{"formula": "rhombohedral S", "sg": "R-3", "experiment": "S (orthorhombic, Fddd): Debye temperature 165 K (0 to 10 K, calorimetric)", "xc": "PBE0", "remark": "it relaxed far from the starting structure", "T_Debye [K]": 80.5}
{"formula": "Ba(N3)2", "sg": "P21/m, #11", "experiment": "static permittivity 7.7", "xc": "HSEsol", "static relative permittivity": 7.0}
{"formula": "tetragonal KN3", "sg": "I4/mcm", "experiment": "a = 6.091, c = 7.056 Å (body-centred tetragonal)", "xc": "revPBE+D3", "unit-cell parameter a [angstrom]": 6.168, "length of lattice vector c [angstrom]": 7.152}
{"formula": "FeCr2O4", "sg": "Fd-3m, #227", "experiment": "bulk modulus 184.8 GPa (normal spinel, literature compression study)", "xc": "HSEsol", "incompressibility [GPa]": 210}
{"formula": "AuBe5-type ZrNi5", "sg": "F-43m, #216", "xc": "MS2", "net magnetic moment μ [μB per atom]": 0.30}
{"formula": "3C-SiC", "sg": "F-43m", "experiment": "band gap 2.39 eV (3C)", "xc": "PBE0", "theoretical VBM–CBM gap [eV]": 2.94}
{"formula": "lawrencite (FeCl2)", "sg": "R-3m", "experiment": "ordered moment 4.4 μB (hexagonal, for Fe, neutron diffraction)", "xc": "rVV10", "m_spin(Fe) [μB]": 3.47}
{"formula": "C14 YOs2", "experiment": "formation enthalpy -74.4 kJ/mol (powder, direct synthesis calorimetry at 1473 K)", "xc": "HSE06, corrected for spin-orbit coupling", "formation enthalpy [eV atom⁻¹]": -0.30}
{"formula": "K3NaSn3Se8", "sg": "P4/nbm, #125", "case": "after r2SCAN+rVV10 structural relaxation", "xc": "r²SCANh", "theoretical minimum direct band gap [eV]": 2.43}
{"formula": "full-Heusler Co2MnSi", "experiment": "ordered moment 0.75 μB (Heusler, for Co), ordered moment 3.6 μB (L21, for Mn)", "xc": "AM05", "m_spin(Co) [μB]": 1.07, "m_spin(Mn) [μB]": 2.83}
{"formula": "rock-salt YbS", "experiment": "volume 22.87 Å³/atom (diffraction)", "xc": "r²SCAN+rVV10", "average volume per atom [A^3/atom]": 21.1}
{"formula": "CdCl2", "sg": "R-3m, #166", "xc": "r²SCAN0", "remark": "the highest of several in any direction", "long-wavelength LO phonon frequency ωLO [cm^-1]": 239}
{"formula": "zircon-type LuPO4", "sg": "I41/amd", "experiment": "a = 6.792, c = 5.955 Å (zircon)", "xc": "rev-vdW-DF2", "unit-cell parameter a [angstrom]": 6.815, "length of lattice vector c [angstrom]": 5.986}
{"formula": "cubic PbF2", "experiment": "formation enthalpy -675.99 kJ/mol (beta, 298.15 K)", "xc": "RPBE", "formation enthalpy [eV atom⁻¹]": -2.31}
{"formula": "tetragonal BiOI", "xc": "r²SCAN+rVV10", "highest zone-centre mode frequency (LO/TO splitting included) [cm^-1]": 498}
{"formula": "InI", "sg": "Cmcm, #63", "case": "after r2SCAN+rVV10 structural relaxation", "xc": "r²SCAN+rVV10 with independent particles and G0W0's gap, where absorption reaches 1 per μm", "remark": "by direct transitions alone, 0.19 eV above the indirect gap", "theoretical optical band gap [eV]": 2.11}
{"formula": "corundum-type Mg4Ta2O9", "xc": "r²SCAN0", "highest zone-centre mode frequency (LO/TO splitting included) [cm^-1]": 849}
{"formula": "Li(H2SeO3)(HSeO3)", "sg": "Pc, #7", "xc": "HSE06 hybrid DFT", "unit-cell parameter a [angstrom]": 5.482, "cell length b [angstrom]": 8.433, "length of lattice vector c [angstrom]": 7.106, "∠(a, c) [deg]": 123.05}
{"formula": "hP12-WB2", "sg": "P63/mmc", "xc": "PBE+D3", "formation enthalpy [eV atom⁻¹]": -0.38}
{"formula": "SrMn2As2", "sg": "P-3m1, #164", "xc": "PBE0", "theoretical minimum direct band gap [eV]": 2.48}
{"formula": "AlCl3", "sg": "C2/m, #12", "experiment": "formation enthalpy -704.3 kJ/mol (298.15 K, evaluated thermochemical table)", "xc": "optB86b-vdW", "formation enthalpy [eV atom⁻¹]": -1.76}
{"formula": "seligmannite (PbCuAsS3)", "xc": "revPBE", "remark": "of the electrons alone, at long wavelengths", "refractive index n": 2.90, "birefringence Δn": 0.112}
{"formula": "half-Heusler ZrCoSb", "sg": "F-43m, #216", "experiment": "a = 6.068 Å (MgAgAs type (half-Heusler))", "xc": "r²SCAN0", "unit-cell parameter a [angstrom]": 6.014}
{"formula": "Cs2AgVS4", "sg": "Fddd, #70", "xc": "vdW-DF3-opt2", "formation enthalpy [eV atom⁻¹]": -1.05}